First-principles data

According to PBEsol, hexagonal Na3Sb in P63/mmc, #194 has a computed bandgap energy of 0.43 eV. In experiments on it, the band gap is 1.1 eV (hexagonal, n-type photocathode).
At the HSE06 level, copper lanthanum oxide (CuLaO2) in C2/m, #12 shows a computed bandgap energy of 3.79 eV.
At the HSE06@PBE level, hexagonal Na3P ((0001) in-plane biaxial strain of +1%) shows a computed bandgap energy of 1.11 eV.
At the LDA level, V in Im-3m (at 3 GPa) shows a computed bandgap energy of 0.00 eV. In the lab, V (Im-3m) at ambient pressure shows a band gap of 0 eV (a metal, no gap).